Simulation summary

* trigonal WSSe [#164], -0.8% isotropic strain within the (0001) plane: DD-r2SCANH computed band-gap energy 1.35 eV [experimental value: WSSe (P3m1): optical gap 1.9 eV (film, 1 layer, 0 K, photoluminescence)]
* monoclinic Sn$_4$S$_3$O$_3$ [#8]: rVV10 average volume per atom 21.5 Å³ per atom